First-principles data

rhombohedral BiCa2Cl (R-3m) / optB88-vdW / volume: 31 Å³ per atom
rhombohedral F6FrRh (R-3) / DFT (r2SCAN) / magnetic moment: 0.2 μ_B/atom
monoclinic CuIr2Rh2 (Cm) / DFT (LDA) / volume: 13 Å³ per atom
orthorhombic NbO4Sb (Cmc21), +1.6% biaxial strain parallel to (001), zero out-of-plane strain / HSEsol / calculated band gap E_g: 3.3 eV [experiment: unstrained NbO4Sb (Pna21): band gap = 3.1 eV (powder, diffuse reflectance)]
tetragonal Nb2Ni3Ti (P4/mmm) / PET-OMat-S (machine-learned potential) / maximum phonon frequency at Γ (simulation cell): 304.6 cm⁻¹
monoclinic ordered MgGe2TeS0.5Se1.5 (Cm) / evGW@r2SCAN / calculated band gap E_g: 0.5 eV
orthorhombic lanthanum yttrium oxide (Pnma), +2.4% biaxial strain parallel to (001), zero out-of-plane strain / evGW0@PBEsol / calculated band gap E_g: 7.7 eV
CuO (P42/mmc), -0.8% uniaxial strain along [100] / DFT (LDA) / N(E) within ~0.2 eV of E_F: 0.560 states/eV per atom / Fermi-surface average of v_F: 2.968 10⁵ m/s / E(ε) − E(0): 0.367 meV/atom / σ (uniaxial, tension positive): -1.353 GPa
tetragonal AsLuNbO8Y (I-4m2) / DD-RSH-CAM / calculated band gap E_g: 7.6 eV
triclinic Au2In5Sn3 (P1) / DFT (r2SCAN) / heat of formation: -0.1 eV/atom
rhombohedral AgBa2IO2 (R-3m) / PET-OMAD-S (machine-learned potential) / minimum optical phonon frequency ω_min at the Γ point (imaginary modes negative): 39.78 cm⁻¹ / orientation-averaged phonon thermal conductivity at 300 K: 2.546 W/mK / phonon thermal conductivity perpendicular to the c-axis at 300 K: 2.688 W/mK / c-axis lattice thermal conductivity at 300 K: 2.261 W/mK / lattice thermal conductivity (κ_xx + κ_yy + κ_zz)/3 at 300 K with one isotope per element: 2.552 W/mK
chalcopyrite silver aluminium selenide (I-42d) / DFT (r2SCAN) / Hill shear modulus: 17.72 GPa / Hill Young's modulus E_H: 48.37 GPa / single-crystal elastic constant C11: 78.85 GPa / single-crystal elastic constant C12: 51.28 GPa / single-crystal elastic constant C13: 51.90 GPa / single-crystal elastic constant C33: 69.89 GPa
orthorhombic Ca3GeS4 (Pmm2) / DFT-PBEsol (remark: doubtful) / ε_s: 40
tetragonal ordered CdSe0.5Te0.5 (I-42d) / DFT (r2SCAN) / heat of formation: -0.7 eV/atom
monoclinic ordered Ta0.5Nb0.5PtS3Se (Cm), under biaxial strain of -1.5% in the (001) plane / rVV10 / length of lattice vector a: 11.31 Å / lattice parameter b: 6.962 Å / c: 8.249 Å / density ρ: 7.032 g/cm3 / average nearest-neighbor distance: 2.454 Å / shortest center-to-vertex distance in the Nb coordination polyhedron: 2.382 Å
monoclinic ordered YScSe1.5S0.5 (Pm), under biaxial strain of -2% in the (001) plane / DFT (r2SCAN) (remark: without LO-TO splitting) / highest Γ-point phonon frequency: 331 cm⁻¹
monoclinic LaNa2ScTe4 (P2/m) / r2SCAN+rVV10 / hole effective mass (harmonic mean over directions): 0.408 m_0
trigonal AgSSeY (P3m1), under biaxial strain of -1% in the (0001) plane / DFT-PBEsol / volume: 23 Å³ per atom
tetragonal AgCuIn2Se4 (I-4) / M05-2X / calculated band gap E_g: 3.3 eV [experiment: AgCuIn2Se4 (alloy, I-42d): band gap = 1.09 eV (film, 300 K, optical transmission)]
CdInGaSe2Te2 (C2) / hybrid DFT (HSE06) / calculated lowest direct bandgap: 1.762 eV
monoclinic CsIO2S (Cm) / AFQMC / atomization energy per atom: 2.780 eV/atom
HgMn3SeTe3 (P3m1) / PET-OMat-S (machine-learned potential) (remark: not the ground state) / bulk modulus B_0: 36 GPa
hexagonal Al3Pd2RhZr3 (P-62m) / PBEsol+DMFT / largest persistent d-electron local moment in the paramagnet: 0.036 μB / largest instantaneous d-shell magnetic moment: 1.137 μB / quasiparticle mass enhancement 1/Z: 1.011
γ-CsPbI3 (Pnma), +1% biaxial strain in the (001) plane / DFT (r2SCAN) (remark: without LO-TO splitting) / highest Γ-point phonon frequency: 115 cm⁻¹
Zr2In (P63/mmc) / DFT-PBEsol / heat of formation: -0.3 eV/atom
cubic Al4YZr (F-43m) / DFT (r2SCAN) / minimum optical phonon frequency ω_min at the Γ point (imaginary modes negative): 160.8 cm⁻¹
orthorhombic Hf3InN (Pmmm) / DFT-PBEsol / volume: 18 Å³ per atom
tetragonal BaNi2P2 (I4/mmm), under biaxial strain of +1.2% in the (001) plane / hybrid DFT (HSE06) (remark: without LO-TO splitting) / highest Γ-point phonon frequency: 333 cm⁻¹
cubic AsZr3 (Pm-3n) / optPBE-vdW / N(E) within ~0.2 eV of E_F: 1.370 states/eV per atom / Hill shear modulus: 31.82 GPa / Hill Young's modulus E_H: 86.59 GPa / single-crystal elastic constant C11: 195.3 GPa / single-crystal elastic constant C12: 57.64 GPa / single-crystal elastic constant C44: 17.86 GPa
orthorhombic AlIn2P3 (C2221) / PET-OMat-S (machine-learned potential) / orientation-averaged phonon thermal conductivity at 300 K: 23.90 W/mK / lattice thermal conductivity (κ_xx + κ_yy + κ_zz)/3 at 300 K with one isotope per element: 23.95 W/mK
orthorhombic ordered ZnS0.6Se0.2Te0.2 (Imm2) / DFT (LDA) (remark: doubtful) / hole effective mass (harmonic mean over directions): 0.458 m_0
Mg2HfPt3 (P4/mmm) / DFT-PBEsol (remark: without LO-TO splitting) / highest Γ-point phonon frequency: 364 cm⁻¹